Calculated properties

Calculations on Be2BO3H [R-3c] (-1.5% biaxial strain in the (0001) plane) with HSEsol yield a calculated Eg (direct) of 7.642 eV.
With HSE06+D3(BJ), we obtain for trigonal hafnium tungstate [No. 164] (-2% biaxial strain in the (0001) plane) a calculated Eg (direct) of 5.119 eV.
Calculations on triclinic C6H14F2N2O10Sn2 [No. 2] (at 3 GPa) with HSE06 yield a calculated Eg (direct) of 3.649 eV and a directional harmonic mean hole mass ⟨1/mh*⟩⁻¹ of 1.945 m_e.
With HSE06, we obtain for tetragonal Bi2Sr5OTe [No. 123] (at 3 GPa) a calculated Eg (direct) of 1.285 eV.
Calculations on monoclinic Ga2Al2In2Te5Se [No. 8] (+1.5% uniaxial strain along [010]) with HSE06+D3 yield a calculated Eg (direct) of 1.620 eV, an E_strain of 1.232 meV atom⁻¹ and an applied uniaxial stress (σ > 0 for tension) of 0.871 GPa.
With evGW@r2SCAN, we obtain for triclinic C20H24N4O10 [No. 2] (at 1.5 GPa) a calculated Eg (direct) of 4.997 eV.
With HSE06, we obtain for tetragonal LuSb2O4Cl [No. 123] a calculated Eg (direct) of 2.416 eV and a directional harmonic mean hole mass ⟨1/mh*⟩⁻¹ of 0.740 m_e.
Calculations on trigonal CdSnS2 [No. 164] with HSE06 yield a calculated Eg (direct) of 1.263 eV.
With HSE06, we obtain for triclinic GaInB2As4 [No. 1] (-0.75% biaxial strain in the (001) plane) a calculated Eg (direct) of 0.912 eV.
With HSE06, we obtain for rhombohedral Ba2KO6I [No. 148] (+1.6% uniaxial strain along [11-20]) (remark: doubtful: the cells may differ in a second way, such as a distortion that only some of them made, so their differences needn't come from the stated change) a calculated Eg (direct) of 5.135 eV, an E_strain of 0.184 meV atom⁻¹ and an applied uniaxial stress (σ > 0 for tension) of 0.834 GPa.
Calculations on CuAg3Zn2Si2S8 [P1] (+1% uniaxial strain along [010]) with HSE06 yield a calculated Eg (direct) of 2.553 eV.
With LDA, we obtain for rhombohedral NbSc2LiO6 [No. 146] a calculated Eg (direct) of 3.986 eV.
Calculations on monoclinic selenium [No. 15] with HSEsol yield a calculated Eg (direct) of 1.256 eV. In experiments on Se (P3221), the smallest direct gap is 1.95 eV (at an unstated temperature).
With r2SCAN, we obtain for monoclinic GaTe [C2/m] a calculated Eg (direct) of 1.339 eV. Experiment gives GaTe (C2/m) a band gap of 1.8 eV (layered, 0 K).
Calculations on tetragonal GaLiGeO4 [No. 82] with PBEsol yield a calculated Eg (direct) of 3.405 eV.
With PBEsol, we obtain for monoclinic BiSrO3 [No. 12] a calculated Eg (direct) of 0.980 eV.